{"compound": "Ca₂RhGeSn(010) slab", "space_group": "C2/m, no. 12", "system": "thickness t = 4.4 Å", "method": "r²SCAN", "mean nearest-neighbour distance [Å]": 2.658, "vertical distance between the film's topmost and bottommost nuclei [Å]": 2.752, "shortest interatomic distance [Å]": 2.361}
{"compound": "BaCa2Ni3Sn3Ge6", "space_group": "Fmm2", "method": "BLYP", "mean density of states in a window of roughly ±0.4 eV centred on EF [states/eV per atom]": 0.399}
{"compound": "SnAg₅Mg₄(110) slab", "space_group": "P4/mmm, no. 123", "system": "thickness t = 9.6 Å", "method": "r²SCAN", "vacuum work function [eV]": 4.1}
{"compound": "Sc6As5Se", "space_group": "C2/m", "method": "LDA", "remark": "doubtful: it includes the strain energy of another functional's geometry", "E_form [eV per atom]": -1.6}
{"compound": "Al₅NbTi₂", "space_group": "I4/mmm, no. 139", "system": "In dopant on an Al site (InAl) (next to 8 Al and 4 Nb), 1-in-25 replacement", "method": "AM05", "remark": "doubtful: it includes the strain energy of another functional's geometry", "energy of substitution [eV]": 0.8}
{"compound": "AlIn₂As₂Sb(010) slab", "space_group": "Cm, no. 8", "system": "thickness t = 4.3 Å", "method": "r²SCAN", "calculated min. direct gap [eV]": 1.810}
{"compound": "Ru₃WGe₄", "space_group": "R3, no. 146", "system": "neutral missing Ru atom (VRu), supercell size: 32 atoms", "method": "r²SCAN", "mean density of states in a window of roughly ±0.4 eV centred on EF [states/eV per atom]": 0.561}
{"compound": "Co3Si", "space_group": "Fm-3m", "system": "neutral Si vacancy, 32-atom cell", "method": "HSE", "remark": "doubtful: the cells may be in different spin or electronic states, so their differences needn't come from the stated change", "mean density of states in a window of roughly ±0.4 eV centred on EF [states/eV per atom]": 0.311, "spin polarization around the Fermi energy [%]": -32.38, "net spin magnetisation per cell [μ_B]": 41.97, "largest atomic spin magnetic moment [μ_B]": 2.342}
{"compound": "BiMgBaF(100) slab", "space_group": "P4/nmm, no. 129", "system": "thickness t = 9.3 Å", "method": "HSE", "calculated min. direct gap [eV]": 1.249, "measured": "bulk BiMgBaF (LaOAgS-type (1111) tetragonal, P4/nmm): band gap 0.9 eV (powder, diffuse reflectance)"}
{"compound": "Pd₉Ca₃B₂Ge", "space_group": "P3̄, no. 147", "system": "Cd dopant on a Ca site (CdCa) (12-fold site), 1-in-9 replacement", "method": "GGA-PBEsol", "energy of substitution [eV]": 1.1}
{"compound": "VFePtPd", "space_group": "I-4m2", "system": "(100) surface, 5.6 Å film", "method": "r²SCAN", "remark": "doubtful", "mean density of states in a window of roughly ±0.2 eV centred on EF [states/eV per atom]": 0.926, "spin polarization around the Fermi energy [%]": -17.46, "largest atomic spin magnetic moment [μ_B]": 3.283}
{"compound": "In₄Ag₂Au₃", "space_group": "P3m1, no. 156", "system": "neutral In antisite on the Ag site (InAg) (10-fold site), supercell size: 36 atoms", "method": "rMS-RPBEl", "mean density of states in a window of roughly ±0.4 eV centred on EF [states/eV per atom]": 0.339}